Simulation summary

Within rigid-ion Morse (force field), MgO6SnSrZr [I-4] is found to have a highest zone-centre vibration of the computed cell of 920.1 cm⁻¹. Al2BiSbW2 [Amm2] was studied in DFT (PBE), where its volume equals 18 Å³/atom. Within optB88-vdW, the HfRe2 (10-10) surface [P63/mmc] (9.0 Å film) is found to have a work function of 4.3 eV. CoCu [P-3m1] was studied in PBE+rVV10L (remark: doubtful: it includes the strain energy of another functional's geometry), where its formation energy equals 0.1 eV/atom. MgPbSSe [R3m] was studied in DFT (PBE), where its volume equals 24 Å³/atom. the beta-NOTa (001) surface [P21/c] (10.3 Å film) was studied in vdW-DF-C09, where its ionization potential equals 6.8 eV. Within SevenNet-l3i5 (machine-learned potential), CCrN2Nb2 [Immm] is found to have a volume of 10 Å³/atom. Within PET-MAD-S 1.6 (machine-learned potential), AlAsGa2P2 [Cm] is found to have a bulk modulus of 74 GPa. the Ga2InO6Sc (10-10) surface [P-3m1] (8.6 Å film) was studied in DFT (PBE), where its ionization potential equals 6.4 eV. A neutral Hf vacancy (site 2 of 2) in Hf3ZrO8 [I-42m] (48-atom cell, from the pure elements) was studied in DFT (PBEsol) (remark: doubtful: it includes the strain energy of another functional's geometry), where its formation energy equals 17.0 eV. The point defect Mn_Cr (site 1 of 3) in Al2C2Cr3Zr [P3m1] (1 in 12) was studied in SevenNet-0 (machine-learned potential), where its substitution energy equals -0.3 eV. Hf3ZrS4Te4 [Cm] was studied in PBE+D3(BJ), where its density of states within about 0.4 eV of the Fermi level equals 0.205 states/eV per atom. Measurements on Sb2Se3 (orthorhombic, Pbnm setting, Pnma) find an ionisation energy of 5.13 eV ((100) face, XPS valence band edge and secondary electron cut-off). An isolated sheet of orthorhombic Sb2Se3 [Pnma] (2 layers) was studied in HSE06@PBE, where its ionization potential equals 5.5 eV. The neutral point defect O_i in InN5Sc4 [C2/m] (30-atom cell, from the pure elements) was studied in DFT (PBE), where its formation energy equals 0.8 eV. Within DFT-LDA, an isolated sheet of Bi3SbTe6 [Cm] (2 layers) is found to have an ionization potential of 5.2 eV. the Co2SnV (110) surface [Fm-3m] (4.3 Å film) was studied in DFT (PBE), where its distance between the film's outermost nuclei equals 2.921 Å.